{"formula": "cubic perovskite sodium metaniobate", "xc": "PBE+SOC", "remark": "doubtful", "reciprocal of the direction-averaged inverse hole effective mass [mₑ]": 1.696}
{"formula": "SnPb4Se5", "sg": "I4/mmm, tetragonal", "case": "applied [100]–[001] shear of +1.5%", "xc": "PBEsol", "computed bandgap [eV]": 0.0}
{"formula": "columbite-type tin(IV) oxide", "measured": "SnO2 (Pbcn): band gap = 3.74 eV (film, optical transmission)", "xc": "optB86b-vdW", "computed minimum direct band gap [eV]": 1.345}
{"formula": "Hf2Ag", "sg": "I4/mmm", "case": "+3% biaxial strain in the (001) plane, other dimensions held", "xc": "PBEsol", "remark": "without LO-TO splitting", "top zone-centre optical mode [cm^-1]": 150}
{"formula": "CuTi", "sg": "P-6m2, hexagonal", "case": "ε_biax = -2.4% in the (0001) plane", "xc": "PBEsol", "remark": "without LO-TO splitting", "top zone-centre optical mode [cm^-1]": 255}
{"formula": "AlGaCu2O4", "sg": "P-3m1, trigonal", "case": "ε_biax = +3% in the (0001) plane", "measured": "unstrained CuAl0.5Ga0.5O2 (alloy, R-3m): band gap = 2.84 eV (optical absorption)", "xc": "GW (G₀W₀@PBE)", "computed bandgap [eV]": 2.3}
{"formula": "SnWS4", "sg": "Imma, orthorhombic", "case": "ε_biax = -3% in the (001) plane", "xc": "LDA", "electronic density of states near the Fermi level (within about 0.4 eV) [states/eV per atom]": 0.394}
{"formula": "Al3GaO6", "sg": "R3", "xc": "MS2", "reciprocal of the direction-averaged inverse hole effective mass [mₑ]": 1.805}
{"formula": "Zn7SeSTe5", "sg": "Cm", "xc": "r2SCAN", "density [g/cc]": 5.453, "average distance from each atom to its closest neighbor [Å]": 2.519, "cell parameter a [Å]": 18.25, "lattice constant b [Å]": 4.215, "lattice parameter c [Å]": 10.28, "conventional unit-cell parameter β [°]": 111.7}
{"formula": "ZrNbCN", "sg": "P4mm", "case": "+1.5% biaxial strain in the (001) plane", "xc": "PET-OMAD-S (machine-learned potential)", "ΔE vs. the undeformed cell [meV atom⁻¹]": 9.317, "mean in-plane normal stress in the tension-positive convention [GPa]": 8.383}
{"formula": "Al3In2P4As", "sg": "R3m, rhombohedral", "xc": "PET-MAD-S 1.6 (machine-learned potential)", "lowest zone-center optical phonon frequency (negative if imaginary) [cm^-1]": 43.66}
{"formula": "TiTa3B4", "sg": "Pm-3m, cubic", "xc": "PBE+rVV10L", "electronic density of states near the Fermi level (within about 0.2 eV) [states/eV per atom]": 0.234}
{"formula": "NiMo", "sg": "P4/mmm, tetragonal", "xc": "PBE", "magnetization M [μ_B/atom]": 0.0}
{"formula": "xenotime-type lutetium(III) phosphate", "measured": "volume = 11.44 Å³/atom (298 K, diffraction)", "xc": "SevenNet-l3i5 (machine-learned potential)", "atomic volume [Å3/atom]": 12}
{"formula": "AlSc4N5", "sg": "I4/mmm, tetragonal", "case": "at p = 7.5 GPa", "xc": "CHGNet 0.3.0 (machine-learned potential)", "lowest zone-center optical phonon frequency (negative if imaginary) [cm^-1]": -149.3}
{"formula": "AgTe3", "sg": "Im-3m, cubic", "case": "+1.5% [111] uniaxial strain", "xc": "MACE-MPA-0 (machine-learned potential)", "ΔE vs. the undeformed cell [meV atom⁻¹]": 0.641, "uniaxial tensile stress (negative in compression) [GPa]": 0.480}
{"formula": "InGa2Al2P5", "sg": "Imm2", "case": "-3.6% biaxial strain in the (010) plane", "xc": "revTPSS", "CBM effective mass [mₑ]": 0.36}
{"formula": "ZnGeVO4", "sg": "Pnma, orthorhombic", "xc": "PBE+U", "highest spin moment of any atom [Bohr magnetons]": 2.720}
{"formula": "Cd2Mg2TeSe3", "sg": "R3m, rhombohedral", "case": "with the lattice vectors of Mg2Zn2TeSe3", "xc": "PBEsol", "average distance from each atom to its closest neighbor [Å]": 2.518, "average distance from the Cd site to its 4 nearest neighbors [Å]": 2.574}
{"formula": "cadmium metasilicate", "sg": "Pmn21, orthorhombic", "xc": "PBE", "remark": "doubtful", "reciprocal of the direction-averaged inverse hole effective mass [mₑ]": 2.762}
{"formula": "VTaSe5", "sg": "Pm, monoclinic", "case": "(001) in-plane biaxial strain of +2%, no out-of-plane cell relaxation", "xc": "HSE03", "computed bandgap [eV]": 0.6}
{"formula": "TaFeLaNaO6", "sg": "F-43m, cubic", "xc": "PBEsol", "remark": "doubtful", "atomic volume [Å3/atom]": 12}
{"formula": "HfSi4C3Ge2", "sg": "I-4m2, tetragonal", "xc": "GFN1-xTB (tight binding)", "remark": "doubtful: it relaxed to a cell whose proportions differ from the given one's by over 8%", "electronic density of states near the Fermi level (within about 0.2 eV) [states/eV per atom]": 0.122, "G_Hill [GPa]": 45.58, "modulus of elasticity (Hill average) [GPa]": 122.4, "C11 [GPa]": 216.2, "C12 [GPa]": 101.1, "C13 [GPa]": 101.8}
{"formula": "hexagonal close-packed platinum", "case": "ε_biax = +4.5% in the (0001) plane", "measured": "unstrained Pt (Fm-3m): volume = 15.09 Å³/atom (diffraction)", "xc": "LAK", "atomic volume [Å3/atom]": 17}
{"formula": "Zn4MgSe3Te2", "sg": "R3m, rhombohedral", "xc": "PW91", "computed bandgap [eV]": 0.7}
{"formula": "Ga2Sc8BiYN12", "sg": "C2/m, monoclinic", "xc": "r2SCAN", "atomic volume [Å3/atom]": 12}
{"formula": "BiBa2ScO6", "sg": "Fm-3m, cubic", "case": "P4/mmm ordering, 100% unlike pairs", "xc": "PBEsol", "configurational energy relative to the ordered P4/mmm structure containing 33% unlike pairs [meV atom⁻¹]": -59.64}
{"formula": "MoHfSi", "sg": "Pnma, orthorhombic", "case": "ε_biax = +1.5% in the (001) plane", "xc": "PBEsol", "ΔE vs. the undeformed cell [meV atom⁻¹]": 8.303, "mean in-plane normal stress in the tension-positive convention [GPa]": 5.555}
{"formula": "V5AgO8", "sg": "Pmna, orthorhombic", "xc": "r2SCAN", "highest spin moment of any atom [Bohr magnetons]": 1.970}
{"formula": "Zr2Pb3O7", "sg": "I4/mmm, tetragonal", "xc": "HSE06", "computed minimum direct band gap [eV]": 3.053}
{"formula": "yttrium orthoniobate", "sg": "Cmmm, orthorhombic", "case": "at p = 7.5 GPa", "measured": "YNbO4 (C2/c) at ambient pressure: volume = 12.22 Å³/atom (diffraction)", "xc": "LDA", "atomic volume [Å3/atom]": 12}
{"formula": "Sn2Cd3Pt3", "sg": "Pm, monoclinic", "case": "(001) in-plane biaxial strain of -3%, no out-of-plane cell relaxation", "xc": "PBEsol", "average distance from each atom to its closest neighbor [Å]": 2.670, "distance from platinum to the closest atom in its first coordination shell [Å]": 2.601, "first-shell Pt bond distance (max.) [Å]": 3.445}